First-principles data

PBE+D3(BJ) run on ordered Hg0.5Zn0.5Se0.5Te0.5 (R3m), -3% [0001] uniaxial strain finished: atomic volume = 28.2 Å³ per atom
PBE+D3(BJ) run on NbWTe4 (Pmn21), -1.2% biaxial strain in the (100) plane finished: atomic volume = 24.4 Å³ per atom
PET-OMat-S (machine-learned potential) run on SrC2N2S2 (C2/c), -1.6% [010] uniaxial strain finished: atomic volume = 19.9 Å³ per atom [experiment: unstrained SrC2N2S2 (C2/c): volume = 19.12 Å³/atom (diffraction)]
DFT (PBEsol) run on La3FeAl2O9 (P4/mmm), +2% [001] uniaxial strain finished: atomic volume = 11.0 Å³ per atom
DFT (PBE) run on ordered Mg0.5Zn0.5O (Pm), +1% (001) biaxial strain finished: atomic volume = 10.0 Å³ per atom
Stillinger-Weber (force field) run on ordered Cd0.5Hg0.5S (P3m1), P3m1 site ordering, fraction of unlike pairs = 17% finished: atomic volume = 25.0 Å³ per atom
DFT (PBE) run on Mn2Ni4InSb (R-3m), +1% (0001) biaxial strain finished: atomic volume = 14.1 Å³ per atom
rVV10 run on TaVP2 (Imm2) finished: atomic volume = 15.0 Å³ per atom
MACE-MPA-0 (machine-learned potential) run on ordered LiTa0.5Nb0.5O3 (Fm-3m), at p = 10 GPa finished: atomic volume = 12.0 Å³ per atom
DFT (PBEsol) run on InAlO3 (R32), -3% (0001) biaxial strain finished: atomic volume = 10.2 Å³ per atom
r2SCAN meta-GGA run on TlSe-type In0.5Ga0.5Se finished: atomic volume = 26.1 Å³ per atom
DFT-LDA run on Zr12MnCoTe4 (P-62m), +3% biaxial strain in the (0001) plane finished: atomic volume = 20.8 Å³ per atom
r2SCAN meta-GGA run on Na5LiS6 (Amm2) finished: atomic volume = 21.5 Å³ per atom
rev-vdW-DF2 run on CaAl2ZrO6 (I-42m), at p = 5 GPa finished: atomic volume = 9.7 Å³ per atom
BLYP run on Co3NiGe4 (R3), -1.6% (0001) biaxial strain finished: atomic volume = 13.7 Å³ per atom
PET-OMat-S (machine-learned potential) run on TiSi4C5 (R3m) finished: atomic volume = 11.1 Å³ per atom
PET-OMat-S (machine-learned potential) run on Ba3N (P63/mcm), +0.5% [0001] uniaxial strain finished: atomic volume = 45.9 Å³ per atom
DFT (PBEsol) run on PdNiGe (P3m1), -1.6% (0001) biaxial strain (remark: doubtful: it relaxed to a cell whose proportions differ from the given one's by over 8%) finished: atomic volume = 13.4 Å³ per atom
DFT (PBE) run on Sc2PBr2Cl (Pmmm) finished: atomic volume = 24.9 Å³ per atom
DFT (PBE) run on SmNi4B4 (P42/n) finished: atomic volume = 10.7 Å³ per atom
DFT-LDA run on GaAlBN3 (Cm), at p = 8 GPa finished: atomic volume = 8.8 Å³ per atom
DFT-LDA run on Zn3Bi2 (Pn-3m) finished: atomic volume = 25.9 Å³ per atom
DFT (PBE) run on NiAs-type TiTe finished: atomic volume = 21.2 Å³ per atom [experiment: volume = 20.34 Å³/atom (diffraction)]
PET-OMat-S (machine-learned potential) run on SnGeScSb3Te8 (Pm) finished: atomic volume = 32.4 Å³ per atom
DFT (PBEsol) run on Sb4N3F3 (C2/m) finished: atomic volume = 15.1 Å³ per atom
optB88-vdW run on Pb2Si4C3Ge3 (P3m1), at 1.5 GPa finished: atomic volume = 18.4 Å³ per atom
DFT (PBEsol) run on ordered Hf0.5Zr0.5Ni3 (P-6m2), -1% (10-10) biaxial strain finished: atomic volume = 12.4 Å³ per atom
DFT (PBE) run on CoMg5O6 (P3m1) finished: atomic volume = 12.3 Å³ per atom
DFT (PBE) run on ordered Sc0.5Ga0.5N (P3m1) finished: atomic volume = 13.2 Å³ per atom
CHGNet 0.3.0 (machine-learned potential) run on BiRuO3 (R3c) (remark: doubtful: it relaxed to a cell whose proportions differ from the given one's by over 8%) finished: atomic volume = 12.8 Å³ per atom
PET-OMAD-S (machine-learned potential) run on PbSn4Se5 (I4/mmm), +1.5% uniaxial strain along [100] finished: atomic volume = 26.8 Å³ per atom
GFN1-xTB (tight binding) run on SiSn (Fm-3m) finished: atomic volume = 19.6 Å³ per atom